Simulation summary

BaSbO2Cl (space group Cmcm) was studied in r²SCAN, where its volume equals 21.1 Å³ per atom. As measured, BaSbO2Cl (Cmcm) has a volume of 20.63 Å³/atom (diffraction). Within r2SCAN+rVV10, monoclinic CuHg₂InSe₄ (space group Cm, monoclinic) is found to have a volume of 26.4 Å³ per atom. Within r²SCAN, hexagonal Ti₃GaC₂ (space group P6₃/mmc, hexagonal) is found to have a volume of 12.5 Å³ per atom. CuBe2GaSe4 (space group I-42m) was studied in r2SCAN+rVV10, where its volume equals 19.2 Å³ per atom.